DFT results

Ir3Pb4 (R-3m); r2SCAN; formation energy from the elements: 0.2 eV per atom
Ti2CrN3 (titanium chromium nitride) (#139), -0.75% biaxial strain in the (001) plane; LAK; magnetization M: 0.3 μ_B/atom
SbScO3 (#160); DSH; theoretical minimum vertical band gap: 5.486 eV; median ħω of optical transitions: 9.041 eV
C28H32CdO9 (C2); r2SCAN+D3(BJ); smallest first-neighbour distance of cadmium: 2.248 Å; longest Cd bond length in the first coordination shell: 2.795 Å
Sc6UO12 (scandium uranium oxide) (#148); MACE-MPA-0+D3(BJ) (machine-learned potential) (remark: without LO-TO splitting); highest phonon wavenumber at q = 0 (without LO–TO splitting): 721 cm^-1
MoCo (R-3m); PBEsol+DMFT (remark: not the ground state); highest long-lived on-site d-electron moment in the paramagnetic (PM) phase: 0.438 μB; maximum instantaneous local moment of a d shell: 1.771 μB; quasiparticle mass renormalisation: 1.598
NaLi2Rh3O6 (sodium lithium rhodium oxide) (#148); SCAN0; theoretical minimum vertical band gap: 4.755 eV
HfSiCSn (#25); r2SCAN; 589 nm reflectivity: 43.05 %; RI at 589 nm: 2.422; k at 589 nm: 2.303; RI at 193 nm: 1.710; k at 193 nm: 1.990
La2W2C3 (C2/m); GAM; volume: 17 A^3/atom
Sr2Se3 (P-1); PBEsol; effective mass of electrons: 0.30 m_e
VMo4STe9 (#8); rVV10; DOS within ~0.4 eV of EF: 0.471 states/eV per atom
Au4CdHgBr8 (Amm2); MN15-L; E_onset (α = 10 μm⁻¹): 3.869 eV; 589 nm reflectivity: 14.63 %; RI at 589 nm: 2.239; k at 589 nm: 0.001; RI at 193 nm: 1.764; k at 193 nm: 1.349
La4Mg4N4SO3 (#8); HSE06; theoretical minimum vertical band gap: 1.949 eV
Ga2RuIr (Fm-3m); PBEsol; VRH Poisson's ratio: 0.308; longitudinal acoustic velocity (polycrystalline average): 5.354 km s⁻¹; shear sound speed (polycrystalline): 2.822 km s⁻¹; Debye temperature (elastic): 394.3 K
GeCu3O4 (#7), on the lattice of SnCu3O4; optPBE-vdW; DOS within ~0.4 eV of EF: 0.489 states/eV per atom; spin polarisation in the vicinity of the Fermi level: -27.97 %; highest spin magnetic moment among all atomic sites: 0.279 μB
CsSrP (cesium strontium phosphide) (#129); PBEsol; directionally averaged hole effective mass (harmonic mean): 0.958 m_e; Hill shear modulus: 8.85 GPa; polycrystalline Young's modulus (Hill): 23.21 GPa; elastic constant C11: 39.51 GPa; elastic constant C12: 6.38 GPa
Sc5SbBi4 (#87); HSE06 (remark: doubtful: it includes the strain energy of another functional's geometry); formation energy from the elements: -0.9 eV per atom
SnKCs2OF5 (#107); r2SCAN; B0: 36 GPa
Nb2Mn3Pd (P63/mmc); HISS (remark: doubtful: it relaxed to a cell whose proportions differ from the given one's by over 8%); theoretical band gap: 0.0 eV
Zr3NbAl2C2 (zirconium niobium aluminum carbide) (#156), +2% biaxial strain in the (0001) plane; r2SCAN; DOS within ~0.2 eV of EF: 0.356 states/eV per atom; strain energy: 10.96 meV per atom; mean biaxial stress (tension positive): 5.280 GPa
lead monoselenide (#186); rev-vdW-DF2; volume: 32 A^3/atom [experiment: PbSe (Fm-3m): volume 28.45 Å³/atom (120 K, diffraction)]
Sr3Hf2Se7 (strontium hafnium selenide) (#139), on the lattice of Ba3Hf2Se7; TASK; theoretical band gap: 1.1 eV
Ni3In4Sn intermetallic (#99); SevenNet-0 (machine-learned potential); volume: 19 A^3/atom
Zr3HfSb2P2 (#156), -1% biaxial strain in the (10-10) plane; vdW-DF; DOS within ~0.2 eV of EF: 0.255 states/eV per atom
Cu3PTe4 (I-42m); SOGGA; formation energy from the elements: 0.1 eV per atom
ZrCu2Sn intermetallic (#194), -1.2% biaxial strain in the (0001) plane; r2SCAN; volume: 17 A^3/atom
orthorhombic silver aluminium oxide, +1% biaxial strain in the (001) plane; r2SCAN; median ħω of optical transitions: 8.388 eV; strain energy: 0.936 meV per atom; mean biaxial stress (tension positive): 1.363 GPa
LiMnAu4Zn2 intermetallic (#123), on the lattice of MnFeAu4Zn2; PBEsol; magnetization M: 0.5 μ_B/atom
GaSc2N3 (gallium scandium nitride) (#38), on the lattice of GaAl2N3; r2SCAN; directionally averaged hole effective mass (harmonic mean): 0.433 m_e
Ir2SbAsS2 (P21); DSH; theoretical minimum vertical band gap: 2.220 eV
Ni3Sn (I4/mmm); PET-OMat-S (machine-learned potential); Hill shear modulus: 55.49 GPa; polycrystalline Young's modulus (Hill): 149.5 GPa; elastic constant C11: 223.6 GPa; elastic constant C12: 114.9 GPa; elastic constant C13: 148.4 GPa; elastic constant C33: 197.1 GPa
SrLuF5 (strontium lutetium fluoride) (#71), on the lattice of SrScF5; r2SCAN (remark: doubtful); directionally averaged hole effective mass (harmonic mean): 3.712 m_e